InGaPSb(11-20) surface (space group P3m1, trigonal), 4.2 Å film
functional: PET-OMAD-S (machine-learned potential)
surface energy γ: 0.33 J/m2

Ti2SiGe (space group P-6m2, hexagonal), neutral silicon vacancy (VSi), 36-atom cell, from the pure elements
functional: DFT (PBEsol)
defect formation energy: 2.71 eV

GaAlO3 (space group R3c), Pb substituting for Al, 1 in 8
functional: hybrid DFT (HSE06)
computed largest spacing between adjacent energy levels near the Fermi level: 2.458 eV
computed E_LUMO − E_HOMO: 0.959 eV
net spin magnetic moment per cell: 1 Bohr magnetons
largest on-site spin moment: 0.148 Bohr magnetons
measured: GaAlO3 (alloy, R-3c): band gap 6.45 eV (film, XPS energy-loss onset)

Ti2CN (space group R-3m), neutral H interstitial, 28-atom cell, from the pure elements
functional: PET-MAD-S 1.6 (machine-learned potential)
defect formation energy: 1.36 eV

PdNiSi2(010) surface (space group Pmc2_1, orthorhombic), 5.9 Å film
functional: DFT (PBEsol)
remark: doubtful: it includes the strain energy of another functional's geometry
surface energy γ: 2.10 J/m2

BaPbH6(11-20) surface (space group R-3m, rhombohedral), 3.6 Å film
functional: WC
computed E_g^dir: 1.664 eV

GeSb2Te4 (space group R3m, rhombohedral), nanosheet, 1 layer
functional: rev-vdW-DF2
remark: doubtful
ionization potential (IP): 4.76 eV

Ta3Nb5N8 (space group Pm, monoclinic), bismuth replacing niobium (BiNb) (site 1 of 5), 1 in 10
functional: DFT (PBE)
mean density of states in a window of roughly ±0.4 eV centred on E_F: 0.232 states/eV per atom

Zr2TiN3 (space group P2/m, monoclinic), lead replacing zirconium (PbZr) (site 3 of 3), 1 in 8
functional: DFT (PBE)
length of lattice vector a: 5.584 angstrom
lattice constant b: 3.215 angstrom
unit-cell parameter c: 7.858 angstrom
mean dopant-site bond length (CN = 6): 2.500 angstrom
volumetric strain based on volume per atom: 3.316 %

CdInGaSe4 (space group I-4, tetragonal)
functional: DFT (PBE)
remark: doubtful
ε(0): 11.4

PtPdSi (space group I-4m2, tetragonal)
functional: MACE-MPA-0 (machine-learned potential)
remark: doubtful
bulk modulus: 165 GPa

SnGeSe4 (space group P2/m)
functional: DFT (LDA)
remark: doubtful
mean density of states in a window of roughly ±0.2 eV centred on E_F: 0.171 states/eV per atom

Hg2STe(11-20) surface (space group R3m, rhombohedral), 6.6 Å film
functional: DFT (PBEsol)
conduction band minimum below the vacuum level: 4.42 eV

RuPdSi2 (space group P21), (001) surface, 4.7 Å film
functional: DFT (PBEsol)
ionization potential (IP): 4.85 eV

HfTe2 (space group P-3m1), sheet, 3 layers
functional: DFT (LDA)
electron work function: 5.02 eV

Pb4SnSe5 (space group R-3m, rhombohedral)
functional: PET-OMAD-S (machine-learned potential)
formation energy: -0.51 eV per atom

ZrPtGe2 (space group Pmn2_1, orthorhombic)
functional: DFT (PBE)
remark: doubtful: it includes the strain energy of another functional's geometry
formation energy: -0.56 eV per atom

NiGe, (100) film, about 8 Å thick
functional: DFT (LDA)
electron work function: 4.87 eV

NaAlSi (space group Cmme, orthorhombic), neutral silicon vacancy (VSi), under -1% of biaxial strain in the (110) plane, 24-atom cell
functional: DFT (PBE)
mean outward relaxation of the nearest neighbours around the defect: -0.042 angstrom
maximum host-atom displacement Δr_max: 0.055 angstrom

In3Ga3Sb5P (space group P31m, trigonal)
functional: DFT (PBEsol)
ρ_calc: 5.529 g/cm3
mean distance to the closest neighbouring atom: 2.581 angstrom
length of lattice vector a: 7.576 angstrom
unit-cell parameter c: 7.211 angstrom
average distance from Sb to its 4 nearest neighbors: 2.729 angstrom
average distance from P to its 4 nearest neighbors: 2.497 angstrom

WMo3S8 (space group Pmm2, orthorhombic), iron replacing molybdenum (FeMo) (site 3 of 3), 1 in 6
functional: MACE-MPA-0+D3(BJ) (machine-learned potential)
energy of substitution: 2.30 eV

Mg2CdZnO4 (space group P3m1, trigonal), neutral magnesium-on-cadmium antisite (MgCd), 32-atom cell
functional: MS2
computed largest spacing between adjacent energy levels near the Fermi level: 1.492 eV
computed E_LUMO − E_HOMO: 1.492 eV

In3Al2BN6 (space group P31m, trigonal)
functional: DFT (PBE)
ρ_calc: 5.548 g/cm3
mean distance to the closest neighbouring atom: 1.830 angstrom
length of lattice vector a: 5.624 angstrom
unit-cell parameter c: 5.389 angstrom
average distance from Al to its 4 nearest neighbors: 2.004 angstrom
average distance from B to its 4 nearest neighbors: 1.693 angstrom

BaAu2PbO4 (space group C2/m, monoclinic)
functional: DFT (PBE)
minimum optical phonon frequency ω_min at the Γ point (imaginary modes negative): 45.36 cm^-1